BaHg2 (Imma), on the lattice of BaIn2 by GGA-PBEsol -> theoretical E_gap 0.0 eV
Sc6NiRu2Ir3 (C2/m), +3% uniaxial strain along [010] by GGA-PBEsol (remark: without LO-TO splitting) -> highest phonon wavenumber at q = 0 (without LO–TO splitting) 288 1/cm
Rb2CdThSe4 (P2/m) by GGA-PBEsol -> volume 30 Å3/atom
ScIn3GaN5 (R3m) by HSE -> ρ_calc 6.084 g/cm^3, average distance from each atom to its closest neighbor 2.079 Å, lattice parameter a 3.444 Å, cell length c 42.19 Å, mean distance d_avg of the 4 nearest atoms from the Ga site 2.041 Å
Y4FeRuNi2 (I4/mmm), -1.5% biaxial strain in the (110) plane by GGA-PBEsol (remark: without LO-TO splitting) -> highest phonon wavenumber at q = 0 (without LO–TO splitting) 226 1/cm
scheelite-type LuVO4 (I41/a) by HSE -> theoretical E_gap 4.2 eV [experimental value: LuVO4 (I41/amd): band gap = 3.8 eV (single crystal)]
MgYCu2Si2 (P-3m1) by PET-OMat-S (machine-learned potential) -> shear modulus (VRH average) 56.44 GPa, VRH-averaged elastic modulus E 140.4 GPa, C11 210.7 GPa, C12 67.54 GPa, C13 50.45 GPa, C33 110.9 GPa
hexagonal FeTe (P63/mmc) by CHGNet 0.3.0 (machine-learned potential) -> volume 18 Å3/atom [experimental value: volume = 17.67 Å³/atom (diffraction)]
Mg4ZnHgO6 (C2/m) by sX-LDA -> theoretical E_gap 2.7 eV
Cs2SrSe2O8 (R-3m) by AM05 (remark: doubtful) -> m_h* (harmonic average over directions) 7.435 m0
ZnPbSn2P3Sb (P1), -0.5% biaxial strain in the (100) plane by GAM -> volume 29 Å3/atom
ZnInAlS4 (I-4), +1.5% biaxial strain in the (100) plane by r²SCAN -> cell length c 10.57 Å, ρ_calc 3.457 g/cm^3, average distance from each atom to its closest neighbor 2.307 Å, minimum first-shell distance around Zn 2.349 Å, d_max from Zn to its first coordination shell 2.351 Å, relative change in the (100) interplanar spacing -1.643 %
CaCuF6 (R-3), -1.6% biaxial strain in the (0001) plane by r²SCAN -> min. optical phonon freq. at Γ (imag. as negative) -339.6 1/cm
TiAuIn2 (P4/mmm), -2.4% uniaxial strain along [001] by GGA-PBEsol (remark: without LO-TO splitting) -> highest phonon wavenumber at q = 0 (without LO–TO splitting) 231 1/cm
Mg2TeSe (P-4m2) by r²SCAN -> polycrystalline shear wave velocity 2.096 km s⁻¹, Debye temperature (elastic) 226.1 K
La2MgZnN (P4/mmm), at 4.5 GPa by HSE -> density of states N(E) averaged over approximately E_F ± 0.2 eV 0.534 states/eV per atom
MoRh (P2/m), on the lattice of NbRh by PET-OMat-S (machine-learned potential) (remark: without LO-TO splitting) -> highest phonon wavenumber at q = 0 (without LO–TO splitting) 188 1/cm
NH4At (Imm2), +2% biaxial strain in the (001) plane by PET-MAD-S 1.6 (machine-learned potential) -> volume 18 Å3/atom
Al2S2Se (Imm2) by GGA-PBEsol -> m_h* (harmonic average over directions) 0.763 m0, shear modulus (VRH average) 20.67 GPa, VRH-averaged elastic modulus E 51.38 GPa, Hill-averaged Poisson ratio 0.243, v_L (polycrystal) 4.548 km s⁻¹
BeInAlSe4 (I-4) by HSE -> theoretical lowest direct band-gap energy E_dir 2.520 eV
B3AlAsSb3 (R3m) by GGA-PBEsol -> bulk modulus 78 GPa
NaAgF6 (R-3) by GW (G0W0 from HSE06) -> theoretical lowest direct band-gap energy E_dir 6.083 eV
RbK2OCl (P4/mbm) by LDA -> m_h* (harmonic average over directions) 0.997 m0
Sr2OPo (P4/nmm), +4.5% shear strain between [001] and [110] by AM05 -> mean electronic dielectric constant ε_∞ 6.103, orientationally averaged refractive index in the long-wavelength limit 2.470